DFT results

L10 PtFe, (001) in-plane biaxial strain of -0.8% by MEAM (force field) (remark: not the ground state) => average volume per atom 13.3 A^3/atom [measured: unstrained PtFe (P4/mmm): volume 13.80 Å³/atom (diffraction)]
ordered In0.4Ga0.6P [Cm, No. 8] by vdW-DF2 => formation energy -0.32 eV atom⁻¹
Pd2AlSn [P21/c, No. 14], -1.6% [001] uniaxial strain by r2SCAN meta-GGA => longest Al bond length in the first coordination shell 3.051 angstrom, ⟨ε⊥⟩ 0.639 %
TaV2C2 [P63/mmc, No. 194] by PET-OMat-S (machine-learned potential) => second-order elastic constant C11 378.9 GPa, second-order elastic constant C12 110.0 GPa, second-order elastic constant C13 145.8 GPa, second-order elastic constant C33 389.9 GPa, second-order elastic constant C44 -272.7 GPa
NpRu2Ge2 [I4/mmm] by SevenNet-l3i5 (machine-learned potential) => average volume per atom 17.9 A^3/atom
C18H10Cl2O2Te2 [P-1, No. 2] by r2SCAN0 => calculated lowest direct band-gap energy E_dir 2.305 eV
Xe [Im-3m], +1.2% shear strain between [001] and [110] by rVV10 => CBM effective mass 0.36 mₑ
Fe3AlN4 [R3m, No. 160] by MACE-MPA-0 (machine-learned potential) => G_Hill 47.75 GPa, VRH-averaged elastic modulus E 126.0 GPa, second-order elastic constant C11 224.3 GPa, second-order elastic constant C12 115.8 GPa, second-order elastic constant C13 58.02 GPa, second-order elastic constant C33 166.4 GPa
YFeZn5 [P4/mmm, No. 123] by HSE06 hybrid DFT (remark: not the ground state) => net magnetic moment μ 0.00 Bohr magnetons per atom
CsNaTlPO4 [I-4] by r2SCAN meta-GGA => formation energy -2.11 eV atom⁻¹
Pb2Sn2MgS5 [R3m] by MACE-MPA-0 (machine-learned potential) => minimum optical phonon frequency ω_min at the Γ point (imaginary modes negative) 29.34 cm⁻¹
TiMo7 [Cmmm, No. 65], (100) in-plane biaxial strain of -3%, no out-of-plane cell relaxation by DFT-LDA => calculated band gap 0.00 eV
ordered Sc2S0.5Se0.5Te2 [Cm, No. 8] by DD-RSH-CAM => calculated lowest direct band-gap energy E_dir 1.357 eV
Rb2CaMgSb2 [P-4m2, No. 115], in the Rb2CaMgBi2 lattice by DFT (PBEsol) (remark: doubtful) => orientationally averaged effective hole mass (harmonic average) 0.832 mₑ
NaSbTe2 [R3m, No. 160] by PET-OMat-S (machine-learned potential) => formation energy -0.44 eV atom⁻¹
Ti4RuCo4Ni [P4/mmm], -1.5% biaxial strain in the (001) plane by r2SCAN meta-GGA => density of states N(E) averaged over approximately EF ± 0.2 eV 0.916 states/eV per atom, strain energy 8.314 meV per atom, average in-plane stress (tensile positive) -6.413 GPa